Calculated properties

Q: What does PET-OMat-S (machine-learned potential) give for Zn2GeSiN4 (Pc)?
A: The G_VRH is 104.9 GPa and the Young's modulus (Voigt–Reuss–Hill average) is 262.5 GPa.

Task: estimate the DFT (PBEsol) result for InAlN2 (P3m1) (-4.5% uniaxial strain along [0001], other dimensions held) (remark: doubtful).
Answer: εs 10

Task: estimate the DFT (PBEsol) result for PdCoOSe (R3m).
Answer: electronic DOS in a window of about ±0.2 eV centered on the Fermi energy 0.717 states/eV per atom and mean magnitude of the group velocity on the Fermi surface 1.999 10⁵ m/s

Experiment gives BaZrO3 (Pm-3m) a volume of 14.73 Å³/atom (diffraction).
Task: estimate the DFT (PBE) result for cubic BaZrO3.
Answer: mean atomic volume 15 Å³/atom

Q: What does HSEsol give for a two-dimensional crystal of TiOCl (on the lattice of VOCl)?
A: The theoretical band gap is 0.0 eV.

Task: estimate the DFT (PBEsol) result for ordered W0.75Mo0.25O3 (Amm2) (-3% uniaxial strain along [100]).
Answer: maximum first-shell bond length around oxygen 1.892 Å and avg. transverse strain εT 1.122 %

Task: estimate the DFT (PBEsol) result for Mg3P (Pm-3m).
Answer: mean atomic volume 19 Å³/atom

Experimentally, unstrained SnSe2 (P-3m1) has a volume of 25.74 Å³/atom (diffraction).
Task: estimate the DFT-LDA result for CdI2-type SnSe2 (-1.5% uniaxial strain along [1-100]).
Answer: mean atomic volume 24 Å³/atom

Task: estimate the RPBE result for ordered CdS0.75Se0.25 (P3m1).
Answer: ΔEf -0.6 eV per atom

Task: estimate the MACE-MPA-0+D3(BJ) (machine-learned potential) result for HfSeTe (P2/m) (+1.2% uniaxial strain along [100]).
Answer: strain energy per atom 0.409 meV per atom and uniaxial normal stress (compression negative) 0.394 GPa

When unstrained PbS0.5Se0.5 (alloy, Fm-3m) is measured, the band gap is 0.33 eV (300 K).
Task: estimate the DFT (PBE) result for ordered PbS0.5Se0.5 (R-3m) (+3% shear strain between [1-100] and [0001]).
Answer: theoretical band gap 0.4 eV

Task: estimate the DFT (PBEsol) result for Au2CuIn (P3m1).
Answer: mean atomic volume 17 Å³/atom

When unstrained Nb2O5 (C2/c) is measured, the volume is 11.91 Å³/atom (diffraction).
Q: What does DFT (PBE) give for Nb2O5 (Cmmm) (-2.4% uniaxial strain along [100])?
A: The mean atomic volume is 14 Å³/atom.

Experiment gives V4GaS8 (rhombohedral lacunar spinel, R3m) an ordered moment of 0.22 μB (for V, 1.5 K, powder neutron diffraction).
Task: estimate the r2SCAN meta-GGA result for V4GaS8 (F-43m).
Answer: electronic DOS in a window of about ±0.4 eV centered on the Fermi energy 0.322 states/eV per atom, spin polarisation of the electronic states near the Fermi level -30.62 % and largest local spin magnetic moment μ_spin 1.310 μB

Q: What does WC give for MgV2O6 (C2/m) (at 10 GPa)?
A: The CBM effective mass is 2.16 m0.

Q: What does rigid-ion Morse (force field) give for Ca2ZnO3 (Immm) (+3.6% biaxial strain in the (001) plane)?
A: The strain energy per atom is 21.81 meV per atom and the avg. in-plane stress (+ = tension) is 7.534 GPa.

Task: estimate the DFT (PBE) result for A15 Mo3Ga (Pm-3n) (+1.5% uniaxial strain along [001], other dimensions held).
Answer: electronic DOS in a window of about ±0.2 eV centered on the Fermi energy 0.470 states/eV per atom, strain energy per atom 4.091 meV per atom and uniaxial normal stress (compression negative) 6.002 GPa

Task: estimate the DFT-LDA result for HfSTe (R3m) (on the lattice of MoSTe).
Answer: electronic DOS in a window of about ±0.2 eV centered on the Fermi energy 0.860 states/eV per atom and mean magnitude of the group velocity on the Fermi surface 3.361 10⁵ m/s

Q: What does r2SCAN+D3(BJ) give for ordered AlTe0.25Se0.25S0.5 (P3m1) (at 6 GPa)?
A: The cell length a is 3.633 Å, the c is 15.22 Å, the density is 3.615 g/cm^3, the average distance from each atom to its closest neighbor is 2.386 Å, the shortest bond length from Te to its first coordination sphere is 2.544 Å and the maximum first-shell bond length around tellurium is 2.544 Å.

Q: What does PBE+U give for Mg2Cr3CoO8 (C2/m)?
A: The mean atomic volume is 11 Å³/atom.

In the lab, unstrained BN (hexagonal, P63/mmc) shows a band gap of 6.4 eV (approximate).
Task: estimate the r2SCAN+rVV10 result for BN (Fmm2) (-3% uniaxial strain along [010]).
Answer: theoretical band gap 3.7 eV

Task: estimate the r2SCAN meta-GGA result for CaLaAuSi3 (Amm2) (-0.75% biaxial strain in the (001) plane) (remark: doubtful).
Answer: electronic DOS in a window of about ±0.4 eV centered on the Fermi energy 0.361 states/eV per atom and strain energy per atom 1.249 meV per atom

Q: What does DFT (PBEsol) give for TiSn3S8 (R-3m) (+2.25% biaxial strain in the (0001) plane)?
A: The out-of-plane strain ε⊥ for the (0001) orientation is -1.113 %.

Q: What does r2SCAN0+D4 give for Ga4Al2P5As (Pmm2) (at 3 GPa)?
A: The theoretical band gap is 2.9 eV.

Task: estimate the SevenNet-l3i5 (machine-learned potential) result for L10 AuAg (P4/mmm) (+1% biaxial strain in the (100) plane).
Answer: mean atomic volume 18 Å³/atom

Task: estimate the r2SCAN+D3(BJ) result for Si2CGe (R3m).
Answer: electronic DOS in a window of about ±0.2 eV centered on the Fermi energy 0.171 states/eV per atom

Task: estimate the DFT (PBEsol) result for NaCuMgTe2 (P-4m2).
Answer: CBM effective mass 0.12 m0

Q: What does WC give for VSn2 (P6_222)?
A: The net spin moment is 0.2 Bohr magnetons per atom.

Q: What does DFT-LDA give for K4CdP2 (R-3m) (+3% uniaxial strain along [0001]) (remark: doubtful)?
A: The εs is 8.

Q: What does DFT (PBE) give for PtPdSi2 (Cc) (+2% biaxial strain in the (010) plane)?
A: The cell length a is 7.243 Å, the b is 11.92 Å, the c is 5.753 Å, the density is 9.565 g/cm^3, the average distance from each atom to its closest neighbor is 2.457 Å and the shortest bond length from Si to its first coordination sphere is 2.439 Å.

Q: What does RPBE give for ordered Ga0.5Al0.5Sb (Cm)?
A: The hole effective mass (harmonic mean over directions) is 0.091 m0.

When ZnTe (zincblende, F-43m) is measured, the formation enthalpy is -119.2 kJ/mol (298 K).
Task: estimate the PET-OMat-S (machine-learned potential) result for B1 ZnTe.
Answer: ΔEf -0.2 eV per atom